First-principles data

MACE-MPA-0 (machine-learned potential) gives magnesite (MgCO3) [R-3c] a mean atomic volume of 9.7 Å³/atom. In the lab, it shows a volume of 9.31 Å³/atom (diffraction).
PBE gives TiNbSnSrO₆ [F4̄3m] a mean atomic volume of 12.9 Å³/atom.
PBEsol gives GeSb₂SeTe₃ [Imm2] (under 1 GPa) a mean atomic volume of 29.2 Å³/atom.
non-SCC DFTB (tight binding) predicts that cubic diamond (C) (-1.5% (111) biaxial strain) has a mean atomic volume of 5.5 Å³/atom. As measured, unstrained C (Fd-3m) has a volume of 5.67 Å³/atom (313 K, diffraction).